{"formula": "cubic La1 Pd1", "sg": "Pm-3m", "xc": "DFT-r2SCAN", "formation enthalpy [eV atom⁻¹]": -0.77, "measured": "La1 Pd1 (Cmcm): formation enthalpy = -150 kJ/mol (298 K, high temperature calorimetry)"}
{"formula": "rhombohedral B4 S1 Zr3", "sg": "R-3m", "xc": "DFT-r2SCAN", "mean atomic volume [Å^3/atom]": 12.1}
{"formula": "tetragonal Lu1 O4 Ta1", "sg": "I4₁/a", "xc": "DFT-r2SCAN", "static dielectric constant κ": 21.4, "measured": "Lu1 O4 Ta1 (M'-type fergusonite, P2/a, P2/c): static permittivity = 16.2 (ceramic, 300 K, infrared reflectivity fit)"}
{"formula": "monoclinic O7 Sn4", "sg": "P2/m", "xc": "DFT-r2SCAN", "net magnetization [μ_B/atom]": 0.00}
{"formula": "orthorhombic Mg1 O4 Se1", "sg": "Cmcm", "xc": "DFT-r2SCAN", "electron effective mass [m₀]": 0.52}
{"formula": "rhombohedral Cs5 In1 Pb8", "sg": "R-3m", "xc": "DFT-HSE06", "calculated Eg (direct) [eV]": 0.74, "calculated band gap with SOC [eV]": 0.75}
{"formula": "rhombohedral Cd2 Nb1 O6 Ti1", "sg": "R-3", "xc": "DFT-r2SCAN", "formation enthalpy [eV atom⁻¹]": -2.42}
{"formula": "rhombohedral Bi2 Ge1 S4", "sg": "R-3m", "xc": "DFT-HSE06", "calculated bandgap [eV]": 1.22}